| Crystal | Symmetry | System | Method | Remark | Result | measured |
|---|---|---|---|---|---|---|
| SrMnV2O7 | P2_1, monoclinic | - | PBE+U | - | calculated k-mesh bandgap (can be wider than the actual bandgap, values under 0.1 eV given as 0) 0.57 eV | - |
| Al4P2AsSb | Pmm2, orthorhombic | (010) in-plane biaxial strain of -3% | GFN1-xTB (tight binding) | - | energy relative to the unstrained structure 16.17 meV atom⁻¹; average in-plane normal stress (+ tensile, − compressive) -3.883 GPa | - |
| H2Sb2ZrO6 | P-3m1, trigonal | - | MACE-MPA-0+D3(BJ) (machine-learned potential) | - | volume per atom 15 Å3/atom | - |
| BaPbSn2O6 | Amm2, orthorhombic | - | HSE06@PBE | - | calculated energy gap 2.2 eV | - |
| SiGe | P3m1, trigonal | P = 3 GPa | PET-OMAD-S (machine-learned potential) | - | frequency of the lowest Γ-point optical mode (negative values denote imaginary frequencies) 56.08 1/cm | - |
| HfTi2N3 | I4/mmm, tetragonal | (100) in-plane biaxial strain of -1.2% | GGA-PBE | - | volume per atom 10 Å3/atom | - |
| SiC (silicon carbide) | R-3m, rhombohedral | - | rev-vdW-DF2 | - | volume per atom 11 Å3/atom | SiC (R3m): volume 10.33 Å³/atom (diffraction) |
| WTeMo2O12 | P4, tetragonal | biaxially strained by -2.25% in the (100) plane, cell otherwise fixed | GGA-PBEsol | doubtful | hole eff. mass (directional harmonic avg.) 1.774 m_0 | - |
| LaFeO3 | Pm-3m | - | revTPSS | doubtful: it includes the strain energy of another functional's geometry | enthalpy of formation -2.4 eV per atom | LaFeO3 (Pnma): formation enthalpy -1374 kJ/mol (298 K) |
| Ga3As2Sb | Imm2 | -2% biaxial strain in the (100) plane | HSE06@PBE | - | calculated energy gap 0.9 eV | - |
| CuO (cupric oxide) | P4_2/mmc, tetragonal | uniaxial strain ∥ [001]: +2.4% | GGA-PBEsol | - | electronic density of states near the Fermi level (within about 0.2 eV) 0.566 states/eV per atom; average band velocity magnitude at E_F 2.941 10⁵ m/s | - |
| GaYBi2 | P3m1 | - | GGA-PBE | - | volumetric mass density 6.080 g/cc; mean nearest-neighbour distance 2.869 Å; a-axis length 4.719 Å; lattice parameter c 8.166 Å; ⟨d_NN⟩ (Bi site, 4-fold coordination) 2.953 Å | - |
| SnSi7 | P-43m | - | MACE-MPA-0 (machine-learned potential) | - | G_Hill 39.58 GPa; Hill-averaged Young's modulus 102.2 GPa; second-order elastic constant C11 121.8 GPa; second-order elastic constant C12 61.02 GPa; second-order elastic constant C44 47.27 GPa | - |
| AgCd2CCl | P4/mmm, tetragonal | shear strain of +1.5% between the [100] and [001] directions | r²SCAN | - | calculated energy gap 1.0 eV | - |
| rock-salt HfN | Fm-3m | - | PET-OMAD-S (machine-learned potential) | - | volume per atom 11 Å3/atom | volume 11.53 Å³/atom (diffraction) |
| CuCo2Ni | Pmm2, orthorhombic | shear strain of +2.25% between the [100] and [001] directions | GGA-PBE | doubtful | σ_shear 1.592 GPa | - |